DFT results

With HSE03, we obtain for Y3GaSe2 (space group Immm) a computed bandgap of 0.00 eV.

Calculations on LaPdAsF (space group P4/nmm) with PBEsol yield a V/N of 17.7 Å^3/atom.

With r²SCAN+rVV10, we obtain for Ge3TeSe8 (space group R-3m) a V/N of 24.1 Å^3/atom.

Calculations on LaLu3N2Se2F2 (space group Cm) (-1% biaxial strain in the (010) plane) with PBEsol yield a computed smallest valence-to-conduction band gap at the same k-point of 1.930 eV.

Calculations on FeNi4 (space group I4/m) with HSE06 (remark: doubtful) yield a V/N of 11.3 Å^3/atom.

With r2SCAN, we obtain for MoN (space group P63/mmc) (+2.4% biaxial strain in the (10-10) plane, other dimensions held) (remark: without LO-TO splitting) a highest optical phonon frequency at Γ of 541 cm^-1.

Calculations on GaScIn2N4 (space group Cm) with r2SCAN (remark: without LO-TO splitting) yield a highest optical phonon frequency at Γ of 620 cm^-1.

With vdW-DF2, we obtain for La2PdCuZn4 (space group Amm2) a mean density of states in a window of roughly ±0.2 eV centred on EF of 0.613 states/eV per atom.

With optB88-vdW, we obtain for Cd5S2Se3 (space group R-3m) a mean density of states in a window of roughly ±0.2 eV centred on EF of 0.216 states/eV per atom.

With r2SCAN, we obtain for TaW2MoCo2 (space group Fmm2) a mean density of states in a window of roughly ±0.2 eV centred on EF of 0.824 states/eV per atom, an isotropically averaged Drude plasma energy of 3.120 eV and a direction-averaged ρλ of 13.71 10⁻¹⁶ Ω m².

Calculations on Pd7Li (space group Fm-3m) (on the lattice of Pd7Ni) with PBEsol+DMFT yield a largest paramagnetic-state d-shell local moment at long times of 0.108 μB, a max. instantaneous d moment of 0.703 μB and an effective mass enhancement of 1.220.

Calculations on 2H-SnS2 (space group P-3m1) (+1.6% biaxial strain in the (10-10) plane, other dimensions held) with HSE06+D3 (remark: without LO-TO splitting) yield a highest optical phonon frequency at Γ of 349 cm^-1. Experimentally, unstrained SnS2 (P-3m1) has a highest zone-centre phonon of 339 cm⁻¹ (single crystal, room-temperature far-infrared reflectivity).

Calculations on Ta4Mo3 (space group P6/mmm) with HSE06 (remark: doubtful: differences from other cells or methods may come from unequal k-meshes, smearings or other settings) yield a highest Γ-point phonon frequency of the simulation cell of 316.4 cm^-1.

With r²SCAN+rVV10, we obtain for Ag2AlGaS4 (space group I-4) a formation energy of -0.81 eV per atom.

With M06-SX, we obtain for Pb4S2SeTe (space group I-42m) an effective mass of electrons of 0.36 m0.

Calculations on CsRb2As (space group Fm-3m) with PBEsol (remark: without LO-TO splitting) yield a highest optical phonon frequency at Γ of 86 cm^-1.

Calculations on gallium(III) selenide (space group I4_1md) (+2.4% biaxial strain in the (001) plane) with r2SCAN yield a lowest zone-center optical phonon frequency (negative if imaginary) of 46.55 cm^-1, an average ε∞ of 5.370, a n∞ (orientational average) of 2.317 and a birefringence (ne − no) of -0.095. When unstrained Ga2Se3 (F-43m) is measured, the refractive index is 2.7 (Wemple-DiDomenico fit to the index from reflectance below the gap). When unstrained Ga2Se3 (phase not stated) is measured, the electronic permittivity is 8.9.

Calculations on CsCaLaCl6 (space group P312) with r2SCAN yield a static dielectric constant κ of 5.8.

Calculations on InGeSb2 (space group R-3m) with r2SCAN yield a ρ_calc of 6.848 g/cm³, an avg. NN distance rNN of 2.932 angstrom, a cell parameter a of 4.147 angstrom, a unit cell dimension c of 21.05 angstrom and an average distance from the Ge site to its 6 nearest neighbors of 2.894 angstrom.

Calculations on Ta2NiAl3 (space group P6_3/mmc) (at 10 GPa) with PBEsol yield a computed bandgap of 0.00 eV.

With r²SCAN50, we obtain for Cs2NaRhF6 (space group Fm-3m) a computed smallest valence-to-conduction band gap at the same k-point of 8.877 eV.

With BEEF-vdW, we obtain for HfZrMoIr (space group F-43m) a computed bandgap of 0.00 eV.

With r2SCAN, we obtain for RhAg3Zn4 (space group P4/mmm) a computed bandgap of 0.00 eV.

With PBEsol, we obtain for LaZnAs (space group P63/mmc) an elastic constant C33 of 110.0 GPa, an elastic constant C44 of 64.61 GPa, a Poisson's ratio (Voigt–Reuss–Hill average) of 0.270, a longitudinal sound speed in the polycrystalline material of 4.360 km s⁻¹, a speed of sound (shear waves, polycrystal) of 2.449 km s⁻¹ and a ΘD (elastic) of 291.0 K.

With DD-r²SCANH, we obtain for Mg2Cd2SSe3 (space group P3m1) a computed smallest valence-to-conduction band gap at the same k-point of 2.941 eV.

With HSEsol, we obtain for Ti3Zn2Si (space group P4/mmm) a V/N of 14.5 Å^3/atom.

With BEEF-vdW, we obtain for ZrPtSn (space group F-43m) (+3% uniaxial strain along [001]) (remark: without LO-TO splitting) a highest optical phonon frequency at Γ of 181 cm^-1.

Calculations on yttrium oxyfluoride (space group P2_1/c) with PBEsol yield a static dielectric constant κ of 10.4.

With DD-r²SCANH, we obtain for silica (space group C222_1) a computed bandgap of 10.56 eV. Experiment gives SiO2 (P3121) a band gap of 8.6 eV (XPS valence edge plus core-level electron energy loss onset).

Calculations on GaBr2I (space group P6_3/mmc) with PBEsol (remark: doubtful) yield a static dielectric constant κ of 15.2.

Calculations on Sr2GeSe4 (space group P2_1/m) with PET-OMAD-S (machine-learned potential) yield a V/N of 27.5 Å^3/atom. Measurements on Sr2GeSe4 (Ama2) find a volume of 28.70 Å³/atom (diffraction).

Calculations on ZnSn5 (space group Cmmm) with PET-OMat-S (machine-learned potential) (remark: doubtful: it relaxed to a cell whose proportions differ from the given one's by over 8%; without LO-TO splitting) yield a highest optical phonon frequency at Γ of 111 cm^-1.